When ZrRhGa [P6̄m2] is calculated with WC (remark: doubtful: it includes the strain energy of another functional's geometry), the relative energy E_rel (reference: P6̄2m structure) is 96.54 meV/atom.

We ran DFT (r2SCAN) on ZnBe₄SeTe₄ [Imm2] and found that its m_e* is 0.35 m₀.

We ran DFT (r2SCAN) on RbSeO₂F [P2₁/m] ((001) plane strained biaxially by +1.6%) (remark: doubtful) and found that its hole effective mass (harmonic mean over directions) is 4.136 m₀.

When MgCdTe2 [Cm] is calculated with hybrid DFT (HSE06), the mean atomic volume is 35 A^3/atom.

We ran DFT (PBEsol) on KB₂AsO₆ [R3̄] (using the KB₂SbO₆ cell parameters) and found that its arithmetic mean of the Voigt and Reuss shear moduli is 37.67 GPa, its modulus of elasticity (Hill average) is 88.22 GPa, its elastic tensor component C11 is 195.3 GPa, its elastic tensor component C12 is 21.53 GPa and its elastic tensor component C13 is 9.71 GPa.

When Au₅In [P4/mmm] is calculated with AM05, the softest optical mode frequency at q = 0 (negative if unstable) is 49.80 cm-1.

We ran PET-MAD-S 1.6 (machine-learned potential) on AgMg₅ [I4/mcm] and found that its ΔH_f is 0.0 eV atom⁻¹.

When Au₂CuSb₄ [R3̄m] is calculated with WC, the density of states within about 0.2 eV of the Fermi energy is 0.432 states/eV per atom.

We ran BLYP on Hf₄Mo [R3̄m] and found that its density of states within about 0.2 eV of the Fermi energy is 0.861 states/eV per atom.

We ran DFT (PBEsol) on WCo₇ [I4/mmm] and found that its density of states within about 0.2 eV of the Fermi energy is 1.104 states/eV per atom, its electron spin polarization in an energy window around E_F is -45.67 % and its maximum spin magnetic moment on a single atom is 1.576 Bohr magnetons.

When Cs₂Na₂HfTe₄ [C222] is calculated with DFT (r2SCAN), the hole effective mass (harmonic mean over directions) is 0.979 m₀.

We ran HISS on HfAl₈ [I4/mmm] and found that its density of states within about 0.2 eV of the Fermi energy is 0.389 states/eV per atom.

When FePt₄Ni₄ [I4/mmm] (-0.8% uniaxial deformation along [100]) is calculated with PBEsol+DMFT, the largest lasting magnetic moment of any d shell in the paramagnetic regime is 2.740 Bohr magnetons and the max. d-shell μ_inst is 2.925 Bohr magnetons.

We ran PET-OMat-S (machine-learned potential) on SmCuGe [P4/nmm] (remark: not the ground state) and found that its ΔH_f is -0.6 eV atom⁻¹.

When KNiRhCl6 [P-31c] is calculated with DFT (LDA), the net magnetic moment μ is 0.2 μB/atom.

We ran r²SCAN-L on Ca₄RhSn₃ [Pmm2] (remark: doubtful: it includes the strain energy of another functional's geometry) and found that its ΔH_f is -0.6 eV atom⁻¹.

When ordered Sn₀.₂₅Si₀.₇₅S₂ [C2] is calculated with hybrid DFT (HSE06), the mean atomic volume is 24 A^3/atom.

In experiments on CaH2 (Pnma), the volume is 12.23 Å³/atom (293 K, diffraction). We ran DFT (r2SCAN) on CaH2 [Fm-3m] (started as Pbcn) and found that its mean atomic volume is 13 A^3/atom.

When La₂Ga₂In₂O [I4/mmm] is calculated with MACE-MPA-0 (machine-learned potential), the arithmetic mean of the Voigt and Reuss shear moduli is 15.49 GPa, the modulus of elasticity (Hill average) is 40.77 GPa, the elastic tensor component C11 is 58.68 GPa, the elastic tensor component C12 is 18.55 GPa, the elastic tensor component C13 is 25.81 GPa and the elastic tensor component C33 is 81.41 GPa.

When CoPdSi [P4/nmm] is calculated with DFT (r2SCAN), the optical reflectivity at a wavelength of 589 nm is 46.91 %, the refractive index at 589 nm is 3.818, the Im(ñ) at 589 nm is 2.356, the refractive index at 193 nm is 1.617 and the Im(ñ) at 193 nm is 1.903.

We ran PET-OMat-S (machine-learned potential) on Zr₂VTe₄ [P1̄] and found that its ΔH_f is -0.7 eV atom⁻¹.

When RuPtCuAl₃ [Cmmm] is calculated with DFT (r2SCAN), the ΔH_f is -0.7 eV atom⁻¹.

As measured, unstrained Ba3Y4O9 (R3) has a band gap of 5.59 eV (powder, diffuse reflectance). We ran hybrid DFT (HSE06) on Ba₃Y₄O₉ [R3] ((101̄0) plane strained biaxially by +1%) and found that its computed energy gap is 4.9 eV.

We ran DFT (PBEsol) on Mn2NiZn3 [P4/mmm] and found that its density ρ is 8.165 g cm⁻³, its average nearest-neighbour interatomic distance is 2.534 Å, its unit-cell parameter a is 2.700 Å, its unit-cell parameter c is 10.17 Å and its average of the 12 shortest interatomic distances from the Zn site is 2.603 Å.